Calculated properties

With r²SCAN, we obtain for interstitial H in Cu5Mg (#155) an Eb of one added H atom of -0.33 eV, a volume change on inserting one H atom of 2.7 Å3 and a change in total magnetic moment of the cell on adding one H atom of 0.00 μB.
With DD-r2SCANH with spin-orbit coupling, we obtain for BaZnGeS4 (I222) an energy by which the lowest direct gap exceeds the band gap with the DD-r2SCANH functional of 0.35 eV.
Calculations on Y2CoSn6 (Cmmm) (compare: mixture) with PBEsol against the same mixture relaxed again yield an E(compound) − E(competing-phase mixture) in PBEsol of -29 meV/atom.
Calculations on a (130)-oriented surface of V2Mn3O8 (#64) with HSE06, as a correction to r2SCAN+U+rVV10 (remark: about 0.4 eV less on a face of like energy) yield a HSE06-calculated ionization energy (IE) of 7.24 eV and a hybrid-functional (HSE06) electron affinity at the most stable facet of 4.32 eV.
With r²SCAN, we obtain for a (10-11)-oriented surface of Al3PdHf2 (#194) a surface energy per unit area of 1.99 J/m².
With r2SCAN+U, we obtain for NiCa2TeO6 (#14) a density of 5.18 g/cm3 and an energy relative to competing phases of -15 meV/atom.
Calculations on the (331) surface of C15 CaPt2 (Fd-3m) with r²SCAN yield an E_vac − EF of 3.42 eV.
With r²SCAN, we obtain for kesterite SnBeCu2Se4 a formation energy E_f of the most favorable swap defect between two different elements of 0.38 eV.
Calculations on Bi10Ca2O17 (#1) with r2SCAN+rVV10 yield an exfoliation energy of 25.4 meV/Å^2.
Calculations on CdZn3O4 (P3m1) with HSE yield a computed electronic band gap of 1.75 eV. Measurements on CdZn3O4 (alloy, P63mc) find a band gap of 2.46 eV (film, near-band-edge luminescence).
With r²SCAN, we obtain for AuCu8 (#139) a bulk modulus of 163 GPa.
Calculations on Cd2BaO3 (#164) with r²SCAN yield an elongation of the Wulff polyhedron of 1.427, a flatness of the Wulff polyhedron of 1, a largest {hkl} Wulff area fraction of 57 %, a ⟨γ⟩_Wulff of 0.37 J/m², a formation energy of a 5 nm nanoparticle of -1.623 eV per atom and a sphericity (Wulff construction) of 0.87.